C16H16 (P-4n2): theory against experiment

Volume
- calculated, r2SCAN+rVV10: 8.17 Å³/atom
- measured: 8.43 Å³/atom (35 K, diffraction)